- trigonal LaAgOS (P3m1), uniaxially strained by +3.6% along [1-100]: PBE volume per atom 22.7 A^3/atom; vs measured: unstrained LaAgOS (P4/nmm): volume 18.53 Å³/atom (diffraction)
- trigonal ordered MoS1.5Se0.5 (P3m1): LDA lowest zone-center optical phonon frequency (negative if imaginary) 36.11 cm^-1
- trigonal GeC (P3m1), biaxially strained by -4.5% in the (0001) plane, cell otherwise fixed: PBEsol total energy per atom referenced to zero strain 84.50 meV per atom, direction-averaged in-plane stress σip (positive for tension) -27.96 GPa
- h-BN-type MgO: PBE volume per atom 11.3 A^3/atom; vs measured: MgO (Fm-3m): volume 9.44 Å³/atom (diffraction)
- orthorhombic ordered Sn0.25Ge0.75O2 (Immm): HSE06@PBE calculated direct band gap 3.005 eV
- tetragonal ordered In0.6Al0.4P (I-4m2), biaxially strained by -2% in the (001) plane: r2SCAN+D4 (remark: doubtful) effective mass of electrons 0.26 m_e
- rhombohedral NbS2 (R-3m): optB88-vdW ab-plane ρ × λ 9.220 10⁻¹⁶ Ω m², bulk resistivity × MFP, c direction 108.0 10⁻¹⁶ Ω m²
- monoclinic ordered W0.5Mo0.5Te2 (P2_1/m), biaxially strained by -1.6% in the (001) plane: PBEsol average DOS within approximately ±0.4 eV of the Fermi level 0.321 states/eV per atom
- InGaSe2 (Pmn21): PBEsol unit-cell edge length a 3.967 Å, length of lattice vector b 4.514 Å, unit-cell edge length c 10.60 Å, density 5.994 g cm⁻³, average nearest-neighbor distance 2.518 Å
- cubic NiCu2Al (F-43m): PBE (remark: without LO-TO splitting) maximum zone-center phonon frequency (no LO-TO splitting) 297 cm^-1
- PdCu2AuSn2 (I4mm): LDA average DOS within approximately ±0.2 eV of the Fermi level 0.285 states/eV per atom
- orthorhombic InB2N3 (Amm2): rev-vdW-DF2 volume per atom 10.8 A^3/atom